| Crystal | Symmetry | System | Method | Cell volume per atom [Å³/atom] | measured |
|---|---|---|---|---|---|
| Na2CuTaS4 | I-42m | - | HSEsol | 23.6 | - |
| Zn4RhSc | F-43m | +1.2% [001] uniaxial strain | DFT (r2SCAN) | 14.4 | - |
| Al2Zn3S5Se | R3 | -0.5% isotropic strain within the (0001) plane | DFT (r2SCAN) | 21.1 | - |
| sodium dihydrogen phosphide | Imm2 | - | PET-MAD-S 1.6 (machine-learned potential) | 15.3 | - |
| magnesium sulfide | P4/nmm | - | rev-vdW-DF2 | 20.3 | MgS (Fm-3m): volume 17.61 Å³/atom (diffraction) |
| Al2RuTi | P-6m2 | - | DFT (LDA) | 14.6 | - |
| layered hexagonal MoMgN2 | - | 6 GPa | DFT (PBEsol) | 9.4 | MoMgN2 (P63/mmc) at ambient pressure: volume 9.68 Å³/atom (298 K, diffraction) |
| Zn2LaCa7 | Amm2 | - | DFT (PBEsol) | 33.1 | - |
| CaPtFeSi2 | I-4m2 | - | DFT (LDA) | 15.5 | - |
| rhombohedral boron nitride | - | - | DFT (LDA) | 8.5 | BN (F-43m): volume 5.91 Å³/atom (diffraction) |
| AuYSrSe3 | Cmcm | - | HISS | 25.4 | - |
| Ag2InSnSb2 | R3m | - | DFT (PBEsol) | 25.0 | - |